Compound  Space group  Case  Functional  Result  expt.
HfZr₃C₂  P3̄m1  -  r2SCAN  shear modulus μ 53.1 GPa; elastic modulus 139 GPa  -
Hf2ZrN4  Cmcm  -  HSE06  theoretical bandgap energy 0.74 eV  -
Y4CoSn8  Pmm2  -  r2SCAN  total magnetic moment per atom 0.00 μB/atom  -
Hf₂MoSi₂  P4/mbm  -  r2SCAN  enthalpy of formation -0.82 eV atom⁻¹  -
C15 ZrMo2  Fd-3m  (100) surface  r2SCAN  work function 3.76 eV  -
Fe₁₃Ga₃  Pm3̄m  (110) surface plane  r2SCAN  surface formation energy 2.12 J/m^2  -
Mn₂Rh  Cmcm  -  r2SCAN  calculated density 8.42 g/cm3; E_compound − E_competing phases -29 meV per atom; atomization energy per atom 4.35 eV atom⁻¹; DOS(EF) 0.45 per eV per atom  -
pyrochlore Mn₂Sc₂O₇  -  -  classical Monte Carlo in a field (on HSE06's couplings and r2SCAN+U's moments)  peak magnitude of ΔSM per unit volume for μ₀ΔH = 5 T 59.7 mJ/(cm³ K); peak magnitude of ΔSM for μ₀ΔH = 5 T 12.7 J/(kg K)  -
CeFe₂Al₁₀  Cmcm  -  r2SCAN  largest site-resolved magnetic moment 1.23 μB; saturation magnetization 0.00 T; Fermi-level spin polarization magnitude 0.00 %  -
ZrTiSb  I4/mmm  no spin  r2SCAN  calculated density 7.01 g/cm3; DOS(EF) 0.562 per eV per atom  -
CoRh₂Se₄  C2/m  -  r2SCAN  enthalpy of formation -0.44 eV atom⁻¹  -
Cu₆FeO₈  Fm3̄m  -  r2SCAN+U  enthalpy of formation -0.85 eV atom⁻¹  -
PbSb2O6-type MnSb₂O₆  -  -  HSE06  theoretical minimum vertical gap between the valence and conduction bands 3.17 eV; calculated density 5.96 g/cm3; E_compound − E_competing phases 22 meV per atom  MnSb2O6 (P321): band gap = 1.78 eV (nanostructure, photoacoustic spectroscopy)
Li₆RhIn  R3m  without spin polarization  r2SCAN  volume per atom 16.0 Å³ per atom  -
MgCd₃Te₄  Amm2  (010) surface plane  r2SCAN  surface formation energy 0.37 J/m^2  -
L21 Ni₂FeSi  -  double counting: fixed, bands: r2scan, kelvin: 600  r2SCAN+DMFT at 600 K with a fixed double counting, paramagnetic  paramagnetic DMFT band gap 0.0 eV; largest long-lived local moment of the paramagnet along a single axis from dynamical mean-field theory 2.22 μB; maximum instantaneous local moment along a single axis (DMFT) 2.53 μB  -
GaSbO₄  Cmmm  -  r2SCAN  total magnetic moment per atom 0.00 μB/atom  -
orthorhombic La₂CoO₄  Cmce  -  r2SCAN  bulk modulus K 137 GPa  -
antiperovskite MgCo₃C  -  (111) surface plane  r2SCAN  surface formation energy 2.18 J/m^2  -
Be₂GeSiN₄  I4̄  -  HSE06  theoretical minimum vertical gap between the valence and conduction bands 4.83 eV  -
wolframite-type MnMoO₄  -  -  r2SCAN  calculated density 5.32 g/cm3; E_compound − E_competing phases -58 meV per atom; atomization energy per atom 5.53 eV atom⁻¹  MnMoO4 (α, C2/m): density = 4.178 g/cm³ (from lattice constants)
Ca₃Mn₂O₇  Cmc2₁  -  r2SCAN  calculated density 4.30 g/cm3; E_compound − E_competing phases 2 meV per atom; atomization energy per atom 5.45 eV atom⁻¹  -
NiIrO₄  P2/c  double counting: following, bands: r2scan, kelvin: 600  r2SCAN+DMFT at 600 K  DMFT magnetic-ion character of the band-edge states (lesser of the two edge values, 0 if there is no gap or a broad band defines it) 0.00 %  -
Sr₅B₄TeO₁₄  P4/mnc  -  diffusion Monte Carlo on cohesion (with LDA's fixed nodes, against r2SCAN)  change in cohesive energy on going from DFT to diffusion QMC -0.06 eV atom⁻¹  -
CuZnW₂O₈  P1  -  r2SCAN+U  enthalpy of formation -1.91 eV atom⁻¹  -
Bi₅Cu₂O₁₂  C2/m  -  r2SCAN  enthalpy of formation -0.96 eV atom⁻¹  -
TiNiSb  F-43m  -  r2SCAN  enthalpy of formation -0.56 eV atom⁻¹  -
LiCu₂AsS₄  I4̄2m  -  derived from AFQMC on cohesion (with the RPA's size correction)  correlation contribution to E_coh 1.85 eV atom⁻¹  -
Li₂MgHfO₄  I4̄m2  -  HSE06  theoretical bandgap energy 5.25 eV  -
trirutile-type NiTa₂O₆  -  -  HSE06  theoretical bandgap energy 4.44 eV  -
SrNiF4  Cmc21  -  r2SCAN+U  bulk modulus K 77 GPa  -
ilmenite NaSbO3  R-3  (0001) surface  r2SCAN  E_vac − E_VBM 5.64 eV  -